CsCl-type TiRu by r²SCAN → volume 14.5 Å³/atom [experiment: volume = 14.47 Å³/atom (diffraction)]